ordered Al0.5In0.5GaO3 [P-3m1] by RPBE → computed min. direct gap 2.370 eV
Ag2PbTe3 (silver lead telluride) [Cc] by PBEsol → volume per atom 33.4 Å3/atom
GeSi2N4 [Pm] by HSE06@PBE → computed min. direct gap 5.470 eV
Mn3IrCu2Al6 [P2/m], at 4.5 GPa by PBE → unit cell dimension a 7.064 Å, b lattice parameter 2.839 Å, unit-cell parameter c 8.405 Å, density 6.933 g/cm³, mean nearest-neighbor separation 2.558 Å, ⟨d⟩ from the Ir site to its 12 NNs 2.670 Å
Pb3Ti2SnO9 (lead titanium tin oxide) [P4mm], biaxially strained by +1.5% in the (001) plane by HSE06 → computed min. direct gap 3.131 eV
RuFe3Pb4 intermetallic [R3], lattice parameters set to RuFe3Sn4 values by PBE → net magnetic moment μ 0.69 Bohr magnetons per atom
ordered BeSe0.25Te0.75 [P-4m2] by PBEsol → reciprocal of the direction-averaged inverse hole effective mass 0.297 m₀, Voigt–Reuss–Hill shear modulus 42.99 GPa, modulus of elasticity (Hill average) 105.4 GPa, elastic stiffness c11 128.5 GPa, elastic stiffness c12 21.22 GPa
Hf2Nb2Mo2C5 (hafnium niobium molybdenum carbide) [Cm], biaxially strained by +1.6% in the (001) plane by LDA → density of states within about 0.4 eV of the Fermi energy 0.364 states/eV per atom
GeSnO4 [P-421m] by MACE-MPA-0 (machine-learned potential) → formation energy -1.77 eV/atom
MoCoNiSi6 (molybdenum cobalt nickel silicide) [Imm2] by PBE (remark: doubtful: it includes the strain energy of another functional's geometry) → formation energy -0.24 eV/atom
ordered Cd0.8Hg0.2S [Imm2] by r2SCAN+rVV10 → volume per atom 25.1 Å3/atom
NiCoPt2 intermetallic [Cmmm], biaxially strained by -2% in the (010) plane by vdW-DF-cx → density of states within about 0.2 eV of the Fermi energy 1.275 states/eV per atom, Fermi-surface average of vF 3.025 10⁵ m/s, spin polarization near EF -56.87 %, maximum local spin moment 1.740 Bohr magnetons
periclase (MgO), (001) plane strained biaxially by +3%, remaining dimensions unchanged by PBEsol (remark: without LO-TO splitting) → maximum zone-center phonon frequency (no LO-TO splitting) 402 cm⁻¹ [measured: unstrained MgO (rocksalt, Fm-3m): highest zone-centre phonon 396 cm⁻¹ (single crystal, 300 K, infrared spectroscopic ellipsometry)]
LaMnPS [P4/nmm] by PW91 → net magnetic moment μ 0.43 Bohr magnetons per atom
Pt3SSe5 [P3m1], (0001) plane strained biaxially by +3%, remaining dimensions unchanged by rev-vdW-DF2 → density of states within about 0.2 eV of the Fermi energy 0.226 states/eV per atom, strain energy per atom 25.11 meV atom⁻¹, average of the two in-plane principal stresses (tension taken as positive) 6.289 GPa
RbNaTa2O6 [P4/mmm] by PBE → frequency of the lowest Γ-point optical mode (negative values denote imaginary frequencies) -86.61 cm⁻¹, mean clamped-ion dielectric constant 5.489, directionally averaged long-wavelength refractive index 2.343, ne − no 0.004
ZrPtSe2Te2, two-dimensional structure, ε_biax = +1.5% in plane by PBEsol → reciprocal of the direction-averaged inverse hole effective mass 0.638 m₀, strain energy per atom 4.195 meV atom⁻¹, average in-plane stress (tensile positive) 1.109 N/m
2H-SnS2, applied [1-100]–[0001] shear of +1.8% by vdW-DF-cx → strain energy per atom 0.323 meV atom⁻¹, τ 0.251 GPa
Cd2AsCl [P3m1], biaxially strained by -2.4% in the (0001) plane by PBE → average of the two in-plane principal stresses (tension taken as positive) -2.033 GPa
MnFe4Co2 intermetallic [Fmm2], biaxially strained by +0.8% in the (001) plane by PBE → longest Fe bond length in the first coordination shell 2.476 Å, lattice strain perpendicular to the (001) planes -0.561 %
SrLaGaO4 [I4mm] by GW (G0W0@PBE) → computed min. direct gap 5.442 eV
AlB3N2P2, two-dimensional structure by SCAN → computed min. direct gap 2.598 eV
CoAgSi2 (cobalt silver silicide) [Pmc21] by MACE-MPA-0 (machine-learned potential) (remark: doubtful: it relaxed to a cell whose proportions differ from the given one's by over 8%) → formation energy -0.10 eV/atom
RhPtCuAl intermetallic [F-43m] by LDA (VWN)+SOC → computed band gap Eg 0.00 eV